{"compound": "Cd3PAs", "space_group": "Cmme", "method": "r²SCAN", "a [Å]": 8.744, "lattice parameter b [Å]": 9.028, "lattice parameter c [Å]": 6.303, "mass density [g/cm^3]": 5.916, "mean nearest-neighbour distance [Å]": 2.697}
{"compound": "wurtzite MgTe", "space_group": "P63mc", "method": "PBE", "a [Å]": 4.607, "lattice parameter c [Å]": 7.499, "mass density [g/cm^3]": 3.659, "mean nearest-neighbour distance [Å]": 2.817, "measured": "a = 4.54, c = 7.395 Å, density 3.86 g/cm³ (wurtzite, calculated (X-ray) density)"}
{"compound": "Ge2BiSb3Te8", "space_group": "Cm", "system": "at 3 GPa", "method": "PBE", "a [Å]": 26.16, "lattice parameter b [Å]": 4.207, "lattice parameter c [Å]": 7.411, "mass density [g/cm^3]": 7.124, "mean nearest-neighbour distance [Å]": 2.957, "shortest bond length from Bi to its first coordination sphere [Å]": 3.035}
{"compound": "La2FeAlO6", "space_group": "P4/mmm", "system": "at 10 GPa", "method": "PBEsol", "a [Å]": 3.724, "lattice parameter c [Å]": 7.491, "mass density [g/cm^3]": 7.300, "mean nearest-neighbour distance [Å]": 2.012, "shortest bond length from Al to its first coordination sphere [Å]": 1.849, "first-shell Al bond distance (max.) [Å]": 1.862}